As measured, TiAl3 (I4/mmm) has a bulk modulus of 97 GPa (ultrasonic pulse echo).
Q: What does a learned potential, Reuss's bound at 300 K, on a structure that the potential relaxed and DFT didn't give for D022 TiAl3?
A: The Reuss bulk modulus at 300 K from a machine-learning interatomic potential is 103.8 GPa.